As measured, unstrained BaPbO3 (perovskite, Pm-3m) has a density of 8.3 g/cm³. When tetragonal BaPbO₃ (I4/mcm, #140) (-2% biaxial strain in the (100) plane) is calculated with r2SCAN, the c-axis lattice parameter is 8.533 angstrom, the crystallographic density Dx is 8.464 g/cc, the average nearest-neighbour interatomic distance is 2.261 angstrom, the d_min(Ba–first shell) is 2.753 angstrom, the longest Ba bond length in the first coordination shell is 3.061 angstrom and the εzz (z normal to the (100) plane) is 1.757 %. We ran PBEsol on FrNaHgS2 (I-4m2) and found that its B0 is 24 GPa. We ran PBEsol+DMFT on RuCoPbO₆ (P312, #149) (at 8 GPa) and found that its largest paramagnetic-state d-shell local moment at long times is 2.292 Bohr magnetons and its max. d-shell μ_inst is 2.628 Bohr magnetons. When ordered PtS₀.₅Se₁.₅ (Cm, #8) is calculated with HSE06+D3(BJ), the average volume per atom is 19 Å³/atom. When ordered In₀.₂₅Ga₀.₇₅P (P3m1, #156) (on the lattice of InGa3As4) is calculated with HSE12, the calculated band gap Eg is 1.5 eV. When Ti3Mo2Pt (P4/mmm) (at 4 GPa) is calculated with PET-OMat-S (machine-learned potential), the softest optical mode frequency at q = 0 (negative if unstable) is 63.43 cm^-1. When TiSn₃S₆Se₂ (C2/m, #12) is calculated with GW (G0W0 from r²SCAN), the calculated direct band gap is 1.131 eV. We ran PBEsol on ordered Hf₀.₅Ti₀.₅GeO₄ (I4̄, #82) and found that its average volume per atom is 10 Å³/atom. We ran MACE-MPA-0 (machine-learned potential) on SrNi₂As₂ (I4/mmm, #139) (-1.5% biaxial strain in the (100) plane) (remark: without LO-TO splitting) and found that its highest optical phonon frequency at Γ is 208 cm^-1. When HfSSe (Pnma, #62) is calculated with r2SCAN, the crystallographic density Dx is 7.460 g/cc, the average nearest-neighbour interatomic distance is 2.631 angstrom, the cell length a is 9.767 angstrom, the lattice parameter b is 3.898 angstrom, the c-axis lattice parameter is 6.771 angstrom and the Hf-site bond length averaged over the 7 nearest neighbours is 2.680 angstrom. We ran PBEsol on CuAgAl₂Se₂Te₂ (P1, #1) and found that its CBM effective mass is 0.11 m_e. When LaY₃Sb₂Se₂ (Pm, #6) (-1% biaxial strain in the (100) plane) is calculated with PBEsol, the softest optical mode frequency at q = 0 (negative if unstable) is 63.56 cm^-1. When Ti2Te5Se (Pm) is calculated with rVV10, the B0 is 37 GPa. When ordered Ga₀.₆Al₀.₄As₀.₂Sb₀.₈ (Imm2, #44) is calculated with r²SCAN-L, the CBM effective mass is 0.05 m_e. When Ga2InAsSb2 (Imm2) (+3% uniaxial strain along [001]) is calculated with HSE06, the calculated direct band gap is 0.154 eV. Measurements on BaBiO3 (C2/m) find a volume of 16.35 Å³/atom (diffraction). We ran PBEsol on BaBiO₃ (P1̄, #2) and found that its average volume per atom is 16 Å³/atom. We ran r2SCAN on ZnAl₂S₄ (P4̄2m, #111) and found that its average high-frequency dielectric constant is 4.785, its mean long-wavelength refractive index is 2.188 and its ne − no is 0.008. When BaPtH₄ (Immm, #71) is calculated with LDA, the enthalpy of formation is -0.7 eV/atom. When CoGaSn (F4̄3m, #216) is calculated with MS-B86bl, the average volume per atom is 17 Å³/atom. We ran PET-MAD-S 1.6 (machine-learned potential) on Ga₇P₂As₃Sb₂ (R3m, #160) and found that its average volume per atom is 24 Å³/atom. When Tl₂ZrF₆ (P3̄m1, #164) (at 7.5 GPa) is calculated with r2SCAN, the average volume per atom is 15 Å³/atom. We ran r2SCAN on MgZn2Te3 (P3m1) and found that its calculated direct band gap is 1.876 eV. When Pt₃Ni₂Cd (P4/mmm, #123) is calculated with LDA, the enthalpy of formation is -0.1 eV/atom. When ordered Ga₀.₅Al₀.₅BN₂ (R3m, #160) is calculated with r2SCAN, the CBM effective mass is 0.41 m_e.